revPBE run on C4 Pd1 Pt1 Rb4 [P-3m1], under biaxial strain of +3% in the (0001) plane (remark: without LO-TO splitting) finished: highest-frequency Γ mode without LO–TO splitting = 1791 1/cm
EAM (force field) run on Al3Co [Pm-3m] (remark: without LO-TO splitting) finished: highest-frequency Γ mode without LO–TO splitting = 309 1/cm
PBE run on Ba1 Br1 F1 [F-43m], at p = 4 GPa (remark: without LO-TO splitting) finished: highest-frequency Γ mode without LO–TO splitting = 167 1/cm
PBE run on Au2 Na1 [Fd-3m], lattice fixed to that of Au2Bi (remark: without LO-TO splitting) finished: highest-frequency Γ mode without LO–TO splitting = 166 1/cm
PBE+D3(BJ) run on trigonal selenium, under biaxial strain of -2.4% in the (10-10) plane (remark: without LO-TO splitting) finished: highest-frequency Γ mode without LO–TO splitting = 211 1/cm [expt.: unstrained Se (trigonal selenium, P3121): highest zone-centre phonon = 237 cm⁻¹ (single crystal, A1, Raman)]
PBEsol run on Co1 Ga1 Na2 O4 [C2/m] (remark: without LO-TO splitting) finished: highest-frequency Γ mode without LO–TO splitting = 566 1/cm
SevenNet-l3i5 (machine-learned potential) run on Cd1 Sc2 Te4 [I-4] (remark: without LO-TO splitting) finished: highest-frequency Γ mode without LO–TO splitting = 231 1/cm
PBE run on rocksalt niobium nitride (remark: without LO-TO splitting) finished: highest-frequency Γ mode without LO–TO splitting = 362 1/cm
LDA run on palladium silicide (Pd2Si) [I4/mmm] (remark: without LO-TO splitting) finished: highest-frequency Γ mode without LO–TO splitting = 340 1/cm
LDA run on hexagonal indium nitride (remark: without LO-TO splitting) finished: highest-frequency Γ mode without LO–TO splitting = 571 1/cm [expt.: InN (F-43m): highest zone-centre phonon = 457 cm⁻¹ (film, Raman scattering)]
LDA run on thallium bismuth sulfide (TlBiS2) [R-3m] (remark: without LO-TO splitting) finished: highest-frequency Γ mode without LO–TO splitting = 242 1/cm
PBEsol run on wurtzite ZnO [P63mc], at 4 GPa (remark: without LO-TO splitting) finished: highest-frequency Γ mode without LO–TO splitting = 551 1/cm [expt.: ZnO (P63mc): highest zone-centre phonon = 552 cm⁻¹ (the silent B1 mode, at 10 K, by inelastic neutron scattering, on a single crystal)]